W3ReS6Se2 (Cm, monoclinic) | PBE+D3(BJ) | energy of formation -0.71 eV/atom
As2Se3 (R-3m, rhombohedral), atomically thin sheet, layer number N = 1 | DFT (LDA) | cleavage energy 0.27 J/m2
ordered Sc0.5Al0.5N (P-4m2, tetragonal) | WC | computed band gap 2.08 eV
kalsilite (KAlSiO4) (P6_3, hexagonal), N dopant on an O site (2-fold site), 4.17% N-doped | DFT-PBEsol | net spin moment of the cell 1.001 μB | largest spin moment on one atom 0.494 μB
ZnTe (P6_422, hexagonal), (11-20)-oriented surface, d_slab = 7.8 Å | DFT-HSE06 | electron affinity 3.42 eV; vs experiment: ZnTe (cubic, F-43m): electron affinity 3.53 eV (298 K)
KBiO3 (R-3c, rhombohedral) | MACE-MPA-0+D3(BJ) (machine-learned potential) | energy of formation -1.35 eV/atom
VSeO4 (P21/c), Cl substituting for O (next to 1 Se and 1 V), 6.25% Cl | SCAN | net spin moment of the cell 5 μB | largest spin moment on one atom 1.403 μB
MgCdZn2O4 (Cm, monoclinic), (010)-oriented surface, d_slab = 5.0 Å | DFT-PBEsol | electron affinity 4.22 eV
CoPdNiSi6 (P3m1), Ru substituting for Ni, 1 in 4 | DFT-r2SCAN | lattice constant a 3.834 Å | lattice constant c 9.785 Å | mean distance from the doped site to its 8 nearest neighbours 2.413 Å | change in volume per atom 1.276 %
Ti2NbN3 (Immm), (010) surface, 8.6 Å film | DFT-PBE | mean distance to the nearest neighbour 2.089 Å | distance between the film's outermost nuclei 6.647 Å | shortest distance between two atoms 2.032 Å
NiPSe2S, sheet | PET-OMat-S (machine-learned potential) (remark: not the ground state; doubtful: the cell and its end members may not have kept one structure) | energy of mixing from NiPS3 and NiPSe3 as such sheets 7.463 meV/atom
chalcopyrite CuTlSe2, (110)-oriented surface, d_slab = 8.3 Å | DFT-HSE06 | computed smallest direct gap 0.760 eV
covellite CuS, (0001)-oriented surface, d_slab = 21.6 Å | DFT-PBEsol | computed band gap 0.00 eV
BiSbSe2Te (R3m), sheet, 1 layer | DFT (LDA) | ionization energy 5.81 eV
SrAg2 (Imma, orthorhombic) | DFT-r2SCAN | density of states within about 0.2 eV of the Fermi level 0.338 states/eV per atom
half-Heusler LiZnP | PET-OMAD-S (machine-learned potential) | shear modulus (Hill average) 54.09 GPa | Young's modulus (Hill average) 128.3 GPa | elastic constant C11 130.6 GPa | elastic constant C12 36.97 GPa | elastic constant C44 59.57 GPa | Poisson's ratio (Hill average) 0.186
beta-Ge3N4, (0001)-oriented surface, d_slab = 6.2 Å | DFT-PBE (remark: doubtful: it includes the strain energy of another functional's geometry) | surface energy 1.86 J/m2
Ba2ZrSnO6 (Fm-3m, cubic) | DFT-PBEsol | mean electronic relative permittivity 4.659 | long-wavelength refractive index (mean over directions) 2.159 | birefringence (extraordinary less ordinary index) 0.000
alpha-Fe, (111)-oriented surface, d_slab = 8.9 Å | DFT (LDA) (remark: doubtful: it includes the strain energy of another functional's geometry) | surface energy 3.47 J/m2; vs experiment: Fe (Im-3m): mean surface energy 2 J/m² (rounded value)
zinc-blende SiGe (F-43m), (110) surface, 17.8 Å film, hydrogen-capped | r²SCANh | computed band gap 1.54 eV; vs experiment: Si0.5Ge0.5 (alloy, amorphous): optical gap 1.43 eV (film, hydrogenated a-Si,Ge:H, about 50 at.% Ge, magnetron sputtered, Tauc plot)
LuH2 (I4/mmm, tetragonal), neutral H vacancy, 24-atom supercell at -2% (001) epitaxial strain | DFT-PBEsol | mean outward shift of the defect site's first shell of neighbours 0.001 Å | largest shift of a host atom 0.018 Å
delafossite CuInO2 (R-3m, rhombohedral), (11-20)-oriented surface, d_slab = 5.0 Å | DFT-PBEsol | mean distance to the nearest neighbour 1.878 Å | distance between the film's outermost nuclei 3.245 Å | shortest distance between two atoms 1.783 Å
ordered Ta0.25Nb0.75P (C2, monoclinic) | PET-OMAD-S (machine-learned potential) | volume 15.5 Å³/atom
B2 ScAg (Pm-3m, cubic) | DFT-PBE | volume 20.4 Å³/atom; vs experiment: volume 19.86 Å³/atom (diffraction)
rock-salt BaTe, (110)-oriented surface, d_slab = 4.9 Å | DFT-PBEsol | surface energy 0.47 J/m2
CoIr2 (C2/c), (001) surface, 8.6 Å film | DFT-PBEsol | density of states within about 0.2 eV of the Fermi level 1.332 states/eV per atom | spin polarisation near the Fermi level -10.93 %
Ga5AlAs6 (P3m1, trigonal), Zn dopant on a Ga site (site 3 of 5), site fraction 1/20 | DFT-PBEsol | lattice constant a 4.020 Å | lattice constant c 19.68 Å | mean distance from the doped site to its 4 nearest neighbours 2.424 Å | change in volume per atom -0.233 %
In4AlGaAs6 (Cm, monoclinic) | DFT-PBEsol | volume 26.2 Å³/atom
W4S3O5 (Cm, monoclinic), atomically thin sheet, layer number N = 1 | r²SCAN+rVV10 | computed smallest direct gap 1.990 eV
NbWS4 (P-6m2, hexagonal), neutral antisite W on the Nb sublattice, supercell size: 24 atoms | GFN1-xTB (tight binding) | density of states within about 0.4 eV of the Fermi level 0.388 states/eV per atom
MnS (Fm-3m, cubic), Cd dopant on a Mn site, site fraction 1/16 | DFT-PBEsol (remark: not the ground state) | density of states within about 0.4 eV of the Fermi level 0.575 states/eV per atom | spin polarisation near the Fermi level -13.77 % | net spin moment of the cell 64.13 μB | largest spin moment on one atom 3.780 μB
GeS2 (P4_2/nmc, tetragonal), atomically thin sheet, layer number N = 1 | PBE+D3(BJ) | ionization energy 5.60 eV